vacancy-ordered double perovskite cesium hexabromotellurate
functional: hybrid DFT (HSE06)
calculated energy band gap: 2.5 eV
measured: optical gap 2.2 eV (optical)

Mg₂Mn₂AsBr₅ (P-3m1)
functional: r2SCAN+U+rVV10
calculated energy band gap: 0.9 eV